SiSn [P6̄m2], under biaxial strain of -1.6% in the (0001) plane by PET-OMat-S+D3(BJ) (machine-learned potential) => energy difference ΔE with respect to the unstrained lattice 6.306 meV atom⁻¹, average in-plane stress (tensile positive) -2.386 GPa
ZrNCl [R-3m], at 3 GPa by optB88-vdW => volume 16.5 Å³ per atom; vs experiment: ZrNCl (R-3m) at ambient pressure: volume 17.29 Å³/atom (diffraction)
zinc-blende CdSe [F4̄3m] by Stillinger-Weber (force field) => volume 27.7 Å³ per atom; vs experiment: CdSe (P63mc): volume 28.05 Å³/atom (diffraction)
AlBN2 [P3m1], -2.4% biaxial strain in the (10-10) plane by HSE => computed bandgap 5.66 eV
wurtzite CdTe [P6₃mc] by GGA-PBEsol (remark: doubtful) => c-axis κ_lat at 300 K 5.548 W/(m K); vs experiment: CdTe (cubic, F-43m): thermal conductivity 6.3 W/(m K) (300 K)
B₂PSb [R3m], under biaxial strain of +3% in the (0001) plane by LAK (remark: without LO-TO splitting) => highest-frequency Γ mode without LO–TO splitting 746 1/cm
zinc-blende CdS [F-43m], -1.2% biaxial strain in the (001) plane by WC => volume 24.6 Å³ per atom; vs experiment: unstrained CdS (F-43m): volume 24.81 Å³/atom (diffraction)
In₂GaPAs₂ [I4̄m2] by SevenNet-0 (machine-learned potential) (remark: without LO-TO splitting) => highest-frequency Γ mode without LO–TO splitting 299 1/cm